DFT results

Task: estimate the PET-OMat-S (machine-learned potential) result for InAl2N3 (space group Cm).
Answer: volume 12.3 Å³ per atom

Q: What does LDA give for CdZn2Te3 (space group #156)?
A: The volume is 29.0 Å³ per atom.

Q: What does PBE give for ScCdAlO4 (space group #160)?
A: The volume is 12.1 Å³ per atom.

When BAs (F-43m) is measured, the volume is 13.63 Å³/atom (diffraction).
Task: estimate the rev-vdW-DF2 result for BAs (space group P63/mmc).
Answer: volume 18.2 Å³ per atom

Measurements on BiSeI (Pnma) find a volume of 32.34 Å³/atom (293 K, diffraction).
Task: estimate the rev-vdW-DF2 result for BiSeI (space group #62).
Answer: volume 34.2 Å³ per atom

Task: estimate the PET-OMat-S (machine-learned potential) result for Co3IrC (space group #221).
Answer: volume 10.8 Å³ per atom

Q: What does SevenNet-l3i5 (machine-learned potential) give for Ti3CN2 (space group C2/m)?
A: The volume is 9.8 Å³ per atom.

As measured, CsCdCl3 (Pm-3m) has a volume of 28.12 Å³/atom (diffraction).
Q: What does revPBE+D3(BJ) give for cubic CsCdCl3 (space group Pm-3m)?
A: The volume is 30.0 Å³ per atom.